First-principles data

At the HSE level, InSiO3 in P-31m shows a calculated bandgap of 3.31 eV. At the r2SCAN+rVV10 level, hexagonal BP in P63/mmc shows a volume of 17.5 A^3/atom. Experiment gives BP (F-43m) a volume of 11.77 Å³/atom (diffraction). At the rVV10 level, orthorhombic C3H5Sb3O8 in Cmc21 shows a volumetric mass density of 4.146 g/cm3, a mean NN distance of 1.540 Å, a lattice parameter a of 16.88 Å, a lattice parameter b of 8.745 Å and a ⟨d⟩ from the Sb site to its 2 NNs of 2.010 Å. According to r²SCAN, tetragonal Ba4As2O in I4mm has a formation enthalpy of -1.79 eV atom⁻¹. At the DFT-LDA level, hexagonal MoReTe4 in P-6m2 shows a magnetic moment of 0.00 Bohr magnetons per atom. According to CAM-B3LYP, monoclinic B6P5Sb in Cm has a calculated bandgap of 4.16 eV. At the GGA-PBEsol level, orthorhombic Y3TaO7 in Cmcm (-3% biaxial strain parallel to (010)) shows a directional harmonic mean hole mass ⟨1/mh*⟩⁻¹ of 1.796 m_0, a ΔE vs. the undeformed cell of 25.88 meV per atom and a ⟨σ∥⟩ (tension positive) of -10.76 GPa. At the PET-OMAD-S+D3(BJ) (machine-learned potential) level, tetragonal Na2SiMoN4 in I-4 (+1.5% biaxial strain parallel to (001)) shows a volume of 13.3 A^3/atom. According to rSCAN, orthorhombic Ni2In in Cmcm (remark: doubtful: it includes the strain energy of another functional's geometry) has a formation enthalpy of -0.04 eV atom⁻¹. At the GGA-PBEsol level, tetragonal U3Si in I4/mmm shows a calculated bandgap of 0.00 eV. Measurements on U3Si (phase not stated) find a band gap of 0 eV (metallic, no gap). At the WC level, orthorhombic Ni6Al5Pb in Cmmm shows a near-Fermi-level density of states (DOS, window half-width ≈ 0.4 eV) of 0.415 states/eV per atom. According to GGA-PBEsol, monoclinic Y3Sc3Ta2O14 in C2 has a formation enthalpy of -3.44 eV atom⁻¹. According to PBEsol+DMFT, monoclinic Mn2P2O7 in C2/m (keeping the Co2P2O7 lattice) has a max. long-lived d moment (PM state) of 4.851 μ_B and a maximum short-time (τ = 0) d-shell moment of 4.866 μ_B. According to r²SCAN, monoclinic Hg8S6TeSe in Pm (keeping the Cd8S6TeSe lattice) has a mean NN distance of 2.562 Å and a ⟨d⟩ from the Hg site to its 4 NNs of 2.603 Å. At the PET-OMat-S (machine-learned potential) level, tetragonal Co2Ag2Ni in I4mm shows an isotropic shear modulus μ (Hill approximation) of 44.80 GPa, a Young's modulus E in the Hill approximation of 120.7 GPa, an elastic stiffness c11 of 208.2 GPa, an elastic stiffness c12 of 71.44 GPa, an elastic stiffness c13 of 116.2 GPa and an elastic stiffness c33 of 157.2 GPa. At the EAM (force field) level, Fe5Co4Pt in P4/mmm (+2.4% uniaxial strain along [001]) (remark: doubtful: it relaxed to a cell whose proportions differ from the given one's by over 8%) shows a volume of 11.5 A^3/atom. According to GGA-PBEsol, cubic Y2MnS4 in Fd-3m (remark: without LO-TO splitting) has a highest optical phonon frequency at Γ of 325 cm^-1. According to HSE, monoclinic SnO2 in C2/m has a calculated Eg^dir of 3.177 eV. Measurements on SnO2 (P42/mnm) find a band gap of 3.5 eV (n-type electrode). According to r²SCAN, rhombohedral MgPb3S3Se in R3m has a lattice parameter a of 4.104 Å, a lattice constant c of 41.12 Å, a volumetric mass density of 6.818 g/cm3, a mean NN distance of 2.886 Å, a shortest S–neighbor distance in the first coordination shell of 2.728 Å and a longest S bond length in the first coordination shell of 2.994 Å. According to MACE-MPA-0+D3(BJ) (machine-learned potential), orthorhombic NaSbO3 in Cmcm has a formation enthalpy of -1.82 eV atom⁻¹. According to DD-PBE0, orthorhombic SrCaMgPAs in Cmc21 (+1.2% biaxial strain parallel to (100)) has a calculated bandgap of 1.86 eV. At the GGA-PBEsol level, cubic V12W2SiGe in Fm-3 shows a near-Fermi-level density of states (DOS, window half-width ≈ 0.4 eV) of 0.968 states/eV per atom. At the HSE level, triclinic Ba8Cu3Au3Zn2 in P1 shows a calculated bandgap of 0.00 eV. According to HSE, monoclinic Cd3Zn2STe4 in Cm has a calculated bandgap of 1.58 eV.